Simulation summary

HSE06+D3 gives HfTiS6 (Pm) an average volume per atom of 18 A^3/atom.

Measurements on CsCuO2 (Cmcm) find a volume of 21.59 Å³/atom (diffraction). r²SCAN+U gives CsCuO2 (R-3) an average volume per atom of 20 A^3/atom.

DFT-r2SCAN gives cubic V₆GeAs (Pm-3) an average volume per atom of 13 A^3/atom.

DFT-r2SCAN gives hexagonal Pt₂Ag₂Be (P6₃/mmc) an average volume per atom of 15 A^3/atom.

HSE06+D3 predicts that tetragonal germanium diselenide (I4₁/acd) has an average volume per atom of 33 A^3/atom.

r²SCAN+rVV10 gives InGeSiP (Pmn21) an average volume per atom of 23 A^3/atom.

DFT-r2SCAN gives NaCaPbInSe4 (Imma) an average volume per atom of 26 A^3/atom.

r²SCAN+rVV10 predicts that tetragonal Ti₂Nb₂Te (P4/nmm) has an average volume per atom of 20 A^3/atom.